How well do first-principles methods describe YNiAl4 (Cmcm)?

### Formation energy
| source | value | notes |
|---|---|---|
| experiment | -327 kJ/mol, or -0.5649 eV/atom | formation enthalpy, high-temperature direct synthesis calorimetry |
| PBE | -0.557 eV/atom | calculated |
| LDA | -0.596 eV/atom | calculated |
| the RPA on formation and cohesion (on PBEsol's orbitals) | -0.57 eV/atom | calculated |
| r2SCAN | -0.582 eV/atom | calculated |
| PBEsol | -0.569 eV/atom | calculated |